Simulation summary

compound & space group & case & lab value & theory & remark & result \\
\hline
tetragonal ordered Ba$_{0.5}$Ca$_{0.5}$WO$_4$ & I-4 & - & - & PBEsol & - & lattice constant a 5.442 Å; lattice constant c 11.89 Å; density 6.349 g/cm³; mean distance to the nearest neighbour 1.918 Å; mean distance from W to its 4 nearest neighbours 1.787 Å \\
hexagonal Mg$_3$Au & P6$_3$/mmc & - & - & PBEsol & - & density of states within about 0.2 eV of the Fermi level 0.311 states/eV per atom \\
rhombohedral TiAlGa$_2$O$_6$ & R3 & - & - & RPBE & - & largest spin moment on one atom 0.766 μB \\
monoclinic ordered WS$_{0.75}$SeTe$_{0.25}$ & Cm & - & - & GFN1-xTB (tight binding) & doubtful: it relaxed to a cell whose proportions differ from the given one's by over 8% & volume 18.2 Å³ per atom \\
Janus PtSSe & P3m1 & - & - & MACE-MPA-0 (machine-learned potential) & doubtful: it includes the strain energy of another functional's geometry & formation energy -0.31 eV per atom \\
monoclinic ordered Li$_3$LaCSe$_{0.5}$S$_{0.5}$ & Cm & - & - & PBE & - & calculated band gap 1.67 eV \\
MnZn & Pm-3m & (110) surface, 10.4 Å film & - & PBEsol & - & surface energy 1.92 J/m² \\
GaAl2 & C2/m & neutral Ga-on-Al antisite (next to 6 Al and 6 Ga), 36-atom cell & - & PBEsol & - & mean outward shift of the defect site's first shell of neighbours 0.012 Å; largest shift of a host atom 0.017 Å \\
orthorhombic ordered Hf$_{0.5}$Ti$_{0.5}$GeSi & F222 & - & - & r2SCAN+SOC & - & density of states within about 0.4 eV of the Fermi level 0.333 states/eV per atom \\
tetragonal ordered SrHf$_{0.5}$Ti$_{0.5}$O$_3$ & I4/m & (100) surface plane, 5.5 Å film & - & LDA & - & ionization potential 5.69 eV \\
Fe8CN & Fm-3m & - & - & PBE & - & volume 10.9 Å³ per atom \\
rhombohedral ordered In$_{0.5}$Al$_{1.5}$O$_3$ & R3 & - & - & RPBE+D3 & doubtful: it includes the strain energy of another functional's geometry & formation energy -2.49 eV per atom \\
monoclinic Ni$_3$Te$_2$ & P2$_1$/m & (010) surface plane, 3.7 Å film & - & PBE & - & work function 4.46 eV \\
monoclinic PdPt$_3$Ge$_2$Si$_2$ & Pm & - & - & PBEsol & - & density 11.97 g/cm³; mean distance to the nearest neighbour 2.456 Å; lattice constant a 5.709 Å; lattice constant b 3.598 Å; lattice constant c 6.034 Å; β of the conventional cell 90.07 ° \\
hexagonal gallium monosulfide & P6$_3$mc & nanosheet, 1 layer & GaS (hexagonal layered, P63/mmc): optical gap = 3.02 eV (few layers, film, 2 layers, UV-visible absorption spectroscopy) & PBE+D3 & - & calculated band gap 2.56 eV \\
orthorhombic manganese monophosphide & Pnma & (100) surface plane, 10.3 Å film & - & CHGNet 0.3.0 (machine-learned potential) & - & surface energy 1.24 J/m² \\
tetragonal tungsten silicide & - & (001) surface plane, 3.9 Å film & - & revPBE & - & density of states within about 0.2 eV of the Fermi level 1.033 states/eV per atom \\
monoclinic ordered BaSi$_{0.5}$Ge$_{0.5}$O$_3$ & P2$_1$ & - & - & vdW-DF-cx & - & mean electron effective mass 0.45 electron masses \\
rhombohedral K$_2$Pb$_3$P & R-3m & - & - & PBE & - & volume 32.4 Å³ per atom \\
orthorhombic ordered Si$_{0.5}$Ge$_{0.5}$O$_2$ & C222$_1$ & - & - & SevenNet-0 (machine-learned potential) & - & volume 15.4 Å³ per atom \\
trigonal ordered Cd$_{0.5}$Zn$_{0.5}$S & P3m1 & (11-20) surface plane, 3.9 Å film & - & RPBE & doubtful: it includes the strain energy of another functional's geometry & surface energy 0.23 J/m² \\
marcasite-type ruthenium diarsenide & - & (010) surface plane, 6.2 Å film & - & PBEsol & - & mean distance to the nearest neighbour 2.378 Å; distance between the film's outermost nuclei 4.796 Å; shortest distance between two atoms 2.341 Å \\
W4Se7Te & P3m1 & - & - & LDA & - & calculated widest gap near the Fermi level 0.635 eV; calculated gap between filled and empty levels 0.635 eV \\
Fe2AlO4 spinel & Fd-3m & Zn substituting for Al, 1 in 4 & - & PBEsol & - & density of states within about 0.4 eV of the Fermi level 0.517 states/eV per atom; spin polarisation near the Fermi level -88.98 %; net spin moment of the cell 21 μB; largest spin moment on one atom 3.720 μB \\
hexagonal NbMoN$_2$ & P6$_3$/mmc & - & - & PBEsol & doubtful: it includes the strain energy of another functional's geometry & formation energy -1.14 eV per atom \\
2H-indium monoarsenide & - & (10-10) surface plane, 7.6 Å film & - & PBE & - & mean distance to the nearest neighbour 2.635 Å; distance between the film's outermost nuclei 5.691 Å; shortest distance between two atoms 2.596 Å \\
GeSi5C5Sn & P3m1 & Al substituting for Si (site 1 of 5), 1 in 20 & - & PBE & - & density of states within about 0.4 eV of the Fermi level 0.097 states/eV per atom \\
tetragonal Ge$_5$C & I-4m2 & - & - & PBEsol & - & lattice constant a 3.747 Å; lattice constant c 16.15 Å; density 5.493 g/cm³; mean distance to the nearest neighbour 2.269 Å; shortest distance between two atoms other than H 2.145 Å \\
trigonal diantimony trisulfide & P-3m1 & - & Sb2S3 (Pnma): smallest direct gap = 1.72 eV (single crystal, direct, optical absorption) & HSE06@PBE & - & calculated smallest direct gap 0.732 eV \\
monoclinic ordered W$_{0.5}$Mo$_{0.5}$O$_3$ & Pm & nanosheet, 2 layers & - & HSE06@PBE & - & calculated band gap 2.24 eV \\
NiZnAl4 & I422 & - & - & r2SCAN+SOC & - & density of states within about 0.4 eV of the Fermi level 0.353 states/eV per atom \\
1T-SnSe2 & P-3m1 & sheet, 5 layers & bulk SnSe2 (CdI2 type, P-3m1): smallest direct gap = 1.97 eV (single crystal, 77 K, allowed direct transitions, optical absorption edge) & GLLB-SC & - & calculated smallest direct gap 1.429 eV \\